Simulation summary

Calculations on Mo9O26 in P2/c with r2SCAN+U yield a calculated E_gap of 0.32 eV. Calculations on BaYAgSe3 in Cmcm with DFT-HSE06 yield a calculated E_gap of 2.07 eV. With G0W0 with spin-orbit coupling, we obtain for Rb2(SH)Br in P21/m a calculated E_gap of 6.17 eV. Calculations on AgCuCdSiS4 in I-4, No. 82 with an optimally tuned hybrid with spin-orbit coupling yield a calculated E_gap of 2.51 eV. Calculations on ordered Mg0.25Cd0.75CO3 in R-3, No. 148 with DFT-HSE06 yield a calculated E_gap of 5.10 eV. Calculations on LaSn5 in P4/mmm, No. 123 with r2SCAN+rVV10 yield a calculated E_gap of 0.00 eV. With DFT-HSE06, we obtain for CuGa2AsS2 in I-4m2, No. 119 a calculated E_gap of 1.17 eV. With DFT-r2SCAN, we obtain for CuSn12Si16As3 in P1, No. 1 a calculated E_gap of 0.00 eV. With DFT-HSE06, we obtain for zinc-blende ZnO a calculated E_gap of 2.41 eV. When ZnO (F-43m) is measured, the band gap is 3.27 eV (zinc blende). With GW (G0W0@r2SCAN), we obtain for TiTaSbO6 in P-1 a calculated E_gap of 4.25 eV. Calculations on Gd2O2(CO3) in Cmcm, No. 63 with DFT-HSE06 yield a calculated E_gap of 5.84 eV. With r2SCANh, we obtain for Zn8Ta7SbO28 in Cm, No. 8 a calculated E_gap of 4.52 eV. Calculations on spinel MgRh2O4 (start: r²SCAN) with GW (G0W0@r2SCAN) yield a calculated E_gap of 2.90 eV. With DFT-HSE06, we obtain for Ag2HgGeSe2S2 in C2, No. 5 a calculated E_gap of 0.90 eV. Calculations on Ni2V4O9 in P-3c1 with DFT-HSE06 yield a calculated E_gap of 2.26 eV. Calculations on Ba3Sc4O9 in R-3 with DFT-HSE06 yield a calculated E_gap of 5.09 eV. With DFT-HSE06, we obtain for RbScHBP2O9 in P-1 a calculated E_gap of 7.07 eV. With DFT-r2SCAN, we obtain for fcc Nd (remark: 4f levels left out) a calculated E_gap of 0.00 eV. Experiment gives Nd (dhcp, P63/mmc) a band gap of 0 eV (a metal, no gap). With HSE06 with spin-orbit coupling, we obtain for Bi2AsS2 in C2/m, No. 12 a calculated E_gap of 0.13 eV. With DFT-r2SCAN, we obtain for SrAcAl in P6_3/mmc, No. 194 a calculated E_gap of 0.00 eV. Calculations on TiPdAl in P6_3/mmc, No. 194 with r2SCAN+rVV10 yield a calculated E_gap of 0.00 eV. With r2SCANh, we obtain for Ca8Ta11SbO38 in P2 a calculated E_gap of 4.35 eV. With DFT-r2SCAN, we obtain for Ti36In18CN17 in P-3m1, No. 164 (spin polarization neglected) a calculated E_gap of 0.00 eV. With r2SCAN+rVV10, we obtain for Rb2MgO2 in Ibam, No. 72 a calculated E_gap of 3.24 eV. Calculations on SrV2O6 in C2/m, No. 12 with DFT-HSE06 yield a calculated E_gap of 4.56 eV. Calculations on ZrSiO4 in F-43m, No. 216 with DFT-HSE06 yield a calculated E_gap of 6.38 eV. In experiments on ZrSiO4 (body-centred tetragonal, I41/amd), the band gap is 6.5 eV (approximate experimental value). Calculations on Cd2SnAs4 in Pnma, No. 62 with DFT-HSE06 yield a calculated E_gap of 0.70 eV. With DFT-HSE06, we obtain for rock-salt EuO a calculated E_gap of 0.22 eV. When EuO (Fm-3m) is measured, the optical gap is 1.12 eV (fcc, 4f to 5d t2g gap). With DFT-r2SCAN, we obtain for Heusler Fe2TiSi a calculated E_gap of 0.79 eV. Experiment gives Fe2TiSi (full Heusler L2_1, Fm-3m) a band gap of 0.4 eV (film, 300 K, optical absorption). With DFT-r2SCAN, we obtain for Y4Ni3Zn in Pm, No. 6 a calculated E_gap of 0.00 eV. With B3LYP, we obtain for Si28BC3 in I-43m a calculated E_gap of 0.00 eV. With DFT-r2SCAN, we obtain for BaCuSb in P6_3/mmc, No. 194 a calculated E_gap of 0.00 eV.